DFT results

## monoclinic ordered W0.75Mo0.25Te0.25Se1.75 (space group Pm), (001) plane strained biaxially by -3%
MACE-MPA-0+D3(BJ) (machine-learned potential) results
atomic volume: 20 Å³ per atom

## orthorhombic ordered Zr0.5Ti0.5O2 (space group Cmmm), (001) plane strained biaxially by -1%
GW (G0W0 from PBEsol) results
calculated Eg (direct): 3.712 eV
measured: unstrained Zr0.5Ti0.5O2 (alloy, Pbcn): band gap = 3.65 eV (diffuse reflectance at room temperature)

## hexagonal ordered Ge0.75Si0.25 (space group P-6m2), -1.5% [0001] uniaxial strain
PBEsol results
lowest zone-centre optic mode frequency (negative when imaginary): 47.99 cm⁻¹

## monoclinic ReTaAs3 (space group Cm), (100) plane strained biaxially by +1%
SevenNet-l3i5 (machine-learned potential) results
E(ε) − E(0): 2.152 meV per atom
mean in-plane stress (negative in compression): 1.886 GPa